Calculated properties

SnTiS₄ (space group #156), 1 GPa by GLLB-SC => electron effective mass m* 0.71 m₀
gamma-CuI (space group F-43m), -1.5% biaxial strain in the (111) plane by GFN1-xTB (tight binding) => electron effective mass m* 0.16 m₀ [experiment: unstrained CuI (F-43m): electron mass = 0.3 m_e (quoted handbook value)]
W₂Se₃S (space group #8), (100)-plane biaxial strain: +3%, cell clamped out of plane by PBE+D3(BJ) (remark: doubtful) => electron effective mass m* 0.47 m₀
Ti₂HfZrO₈ (space group #2) by DFT (PBE) => electron effective mass m* 1.04 m₀